| crystal | space group | case | method | remark | result | lab value |
|---|---|---|---|---|---|---|
| Zn2SnCs2Te4 | C2/m | - | DFT-LDA | - | V/N 33.4 Å³ per atom | - |
| Ga2AuV | P4/mmm | - | PET-OMat-S (machine-learned potential) | - | elastic stiffness coefficient c11 202.1 GPa; elastic stiffness coefficient c12 56.14 GPa; elastic stiffness coefficient c13 90.67 GPa; elastic stiffness coefficient c33 147.9 GPa; elastic stiffness coefficient c44 -23.17 GPa | - |
| Cu2GaAlSe4 | I-4 | +5.4% shear strain between [110] and [001] | PET-OMAD-S (machine-learned potential) | without LO-TO splitting | highest phonon wavenumber at q = 0 (without LO–TO splitting) 346 1/cm | - |
| AlRu4Ti3 | R-3m | - | DFT (PBEsol) | - | V/N 13.9 Å³ per atom | - |
| AlTaZrC | P-6m2 | - | SCAN+rVV10 | - | heat of formation -0.67 eV/atom | - |
| GaIn4As3Sb2 | R3m | - | optB88-vdW | - | V/N 31.7 Å³ per atom | - |
| Ga4PAsSb2 | Pmm2 | - | HSEsol | - | calculated band-gap energy 0.92 eV | - |
| MgGe2O5 | Cmcm | - | DFT (r2SCAN) | - | heat of formation -2.06 eV/atom | - |
| Au5Y | F-43m | - | DFT (r2SCAN) | - | cell length a 7.758 Å; ρ 15.28 g/cm³; average nearest-neighbor distance ⟨dNN⟩ 2.896 Å | - |
| B3AlAsSb3 | R3m | on the lattice of B3AlPSb3 | rSCAN | - | density of states N(E) averaged over approximately EF ± 0.2 eV 0.148 states/eV per atom | - |
| Cu3Rh2 | I4/mmm | - | PET-OMat-S (machine-learned potential) | - | elastic stiffness coefficient c44 101.0 GPa; Poisson's ratio (Hill) 0.343; polycrystalline P-wave velocity 4.959 km s⁻¹; polycrystalline transverse sound velocity 2.424 km s⁻¹; elastic Debye temperature θD 346.1 K | - |
| Na3TeO4Cl | P-43m | - | WC | - | calculated Eg^dir 3.274 eV | - |
| WTiCdO6 | P312 | - | B3LYP | - | calculated Eg^dir 4.487 eV; Voigt–Reuss–Hill shear modulus 49.24 GPa; Hill-averaged Young's modulus 130.5 GPa; elastic stiffness coefficient c11 278.4 GPa; elastic stiffness coefficient c12 142.3 GPa; elastic stiffness coefficient c13 66.17 GPa | - |
| NiNa2O2 | R-3m | - | HISS | doubtful: it relaxed to a cell whose proportions differ from the given one's by over 8% | V/N 14.7 Å³ per atom | NiNa2O2 (Cmc21): volume = 11.84 Å³/atom (diffraction) |
| RhCoZr2 | P4/mmm | - | LAK | - | net magnetization 0.38 μ_B/atom | - |
| OsRbF6 | R-3m | with the lattice vectors of CsOsF6 | DFT (r2SCAN) | - | largest on-site spin moment 1.680 μ_B | - |